We ran DFT (PBEsol) on Ti substituting for Al in Sc2AlInN4 (space group P2/m) (1 in 4) and found that its lattice constant a is 5.373 angstrom, its cell length b is 3.155 angstrom, its c-axis length is 5.473 angstrom, its mean dopant–neighbour distance over the 6 closest atoms is 2.170 angstrom and its relative variation of the volume per atom is 0.385 %.
When the (10-10) surface plane of ordered Sn0.25Ge0.75 (space group P-3m1) (7.2 Å layer with hydrogen surface passivation) is calculated with DFT (PBEsol), the E_surf with the bulk solid and H2 molecules as reference states is 0.301 J m-2.
We ran DFT (PBE) on a 2D form of VSSe (remark: doubtful) and found that its magnetization M is 0.25 μB per atom.
Experiment gives Li (Im-3m) a Poisson's ratio of 0.381 (acoustic pulse-echo). We ran DFT-LDA on Li (lithium metal) (space group Im-3m) and found that its Poisson's ratio (Voigt–Reuss–Hill average) is 0.375.